Calculated properties

Task: estimate the PET-OMAD-S (machine-learned potential) result for Cd2AsH (P4/mmm).
Answer: volume 18 Å³ per atom

Q: What does DFT (r2SCAN) give for monoclinic GeSi5N8 (Pm) (biaxially strained by -1% in the (010) plane)?
A: The volume is 11 Å³ per atom.

Q: What does DFT-PBEsol give for tetragonal lanthanum copper oxysulfide (LaCuOS) (P4/nmm)?
A: The static dielectric constant κ is 21.

Q: What does PET-OMAD-S (machine-learned potential) give for cubic Ga4C (P-43m) (at p = 6 GPa)?
A: The volume is 14 Å³ per atom.

Task: estimate the DFT-PBEsol result for orthorhombic GaAlB2N4 (Amm2) (+1% uniaxial deformation along [001]).
Answer: directionally averaged hole effective mass (harmonic mean) 0.621 mₑ, energy difference ΔE with respect to the unstrained lattice 1.020 meV per atom and σ (uniaxial, tension positive) 4.158 GPa

Task: estimate the DFT (r2SCAN) result for monoclinic AlGaIn2As4 (Cm).
Answer: lowest optical phonon frequency at Γ (imaginary shown as negative) 48.28 cm-1

Q: What does DFT (r2SCAN) give for rhombohedral Co7Mo3Nb2W (R3m) (biaxially strained by -0.75% in the (11-20) plane)?
A: The electronic density of states near the Fermi level (within about 0.4 eV) is 1.011 states/eV per atom, the spin polarization ratio near the Fermi energy is -23.19 % and the maximum local spin moment is 1.909 μ_B.

Task: estimate the DFT-PBEsol result for tetragonal Nb8N5 (P4/mmm).
Answer: volume 12 Å³ per atom

Q: What does DFT-PBEsol give for tetragonal Sn2CaBaO6 (P4/mmm)?
A: The volume is 14 Å³ per atom.

Q: What does DFT-PBE give for cubic LaGeAlTiO6 (F-43m)?
A: The electron band mass is 0.45 mₑ.

Task: estimate the DFT (LDA) result for orthorhombic Hg3SeTe2 (Imm2).
Answer: bulk modulus K 50 GPa

Q: What does DFT (LDA) give for ZrTiO4 (P-4m2)?
A: The formation energy is -3.5 eV atom⁻¹.
When ZrTiO4 (alloy, Pbcn) is measured, the formation enthalpy is -2024 kJ/mol (298 K, oxide-melt solution calorimetry).